| Compound | Symmetry | System | Method | Remark | Result | expt. |
|---|---|---|---|---|---|---|
| rock-salt ZrN | Fm-3m | at 7.5 GPa | DFT (PBEsol) | - | EPC constant λ 0.655; electron MFP at 300 K 6.720 nm | ZrN (Fm-3m) at ambient pressure: electron–phonon coupling constant 0.67 |
| D022 tantalum trialuminide | I4/mmm, #139 | -1.2% biaxial strain in the (110) plane | DFT (PBE) | - | calculated band gap 0.00 eV | unstrained TaAl3 (I4/mmm): band gap 0 eV (metallic, no gap) |
| hexagonal HfB<sub>2</sub> (hafnium diboride) | P6/mmm, #191 | on the lattice of AlB2 | DFT (r2SCAN) | - | electrical resistivity at 300 K 2.9 micro-ohm cm | unstrained HfB2 (P6/mmm): resistivity 10 μΩ cm |
| tetragonal ordered AlAs<sub>0.75</sub>Sb<sub>0.25</sub> | I-42m, #121 | - | GFN1-xTB (tight binding) | without LO-TO splitting | ω<sub>max</sub>(Γ) 356 1/cm | - |
| trigonal BaAlGeH | P3m1, #156 | +1% biaxial strain in the (0001) plane | BLYP | doubtful | hole eff. mass (directional harmonic avg.) 0.487 mₑ | - |
| ZrTaC2 | P4/mmm | 1 + 1 superlattice | DFT (PBEsol) | doubtful | electrical resistivity at 300 K 16.6 micro-ohm cm | - |
| Li | Im-3m | - | DFT (PBEsol) | - | electrical resistivity at 300 K 11.0 micro-ohm cm | resistivity 8.55 μΩ cm (273 K, conductivity) |
| BeZnS2 | R3m | +1.5% uniaxial strain along [0001], other dimensions held | HSE06@PBE | - | calculated band gap 3.88 eV | - |
| alpha-quartz SiO2 | P3121 | +1% biaxial strain in the (0001) plane, other dimensions held | WC | - | energy relative to the unstrained structure 0.561 meV atom⁻¹; average in-plane normal stress (+ tensile, − compressive) 0.848 GPa | - |
| NbRuRhGa | P4mm | - | r2SCAN+D3(BJ) | - | mean atomic volume 14.5 A^3/atom | - |
| rutile osmium dioxide | - | - | DFT (PBEsol) | - | mean atomic volume 10.5 A^3/atom | volume 10.75 Å³/atom (diffraction) |
| trigonal tantalum niobium silicide (TaNbSi) | P3m1, #156 | - | DFT (PBEsol) | - | electronic DOS in a window of about ±0.2 eV centered on the Fermi energy 0.494 states/eV per atom; average electron speed at the Fermi level 5.162 10⁵ m/s; arithmetic mean of the Voigt and Reuss shear moduli 39.22 GPa; E<sub>Hill</sub> 109.3 GPa; elastic modulus C<sub>11</sub> 218.4 GPa; elastic modulus C<sub>12</sub> 123.4 GPa | - |